Simulation summary

| Crystal | Symmetry | Case | experimental value | Method | Result |
|---|---|---|---|---|---|
| Cs2TeSe2 | Imm2 | gap: HSE06, wavelength: 589, thickness: 500 | - | an independent-particle absorption spectrum (r²SCAN+rVV10, shifted to HSE06's gap) | calculated absorption onset offset E_onset − E_g 1.20 eV; polarization-dependent absorption edge shift 0.11 eV; abs. coeff. (589 nm) 0.14 per μm; photovoltaic efficiency limit for an absorber thickness of 500 nm 8.3 %; real part of the complex refractive index at 589 nm 2.92; Δn at 589 nm 1.339 |
| orthorhombic CaO3Pt | Cmcm, #63 | - | volume = 11.40 Å³/atom (diffraction) | HSE06 | mean atomic volume 11.3 Å^3/atom |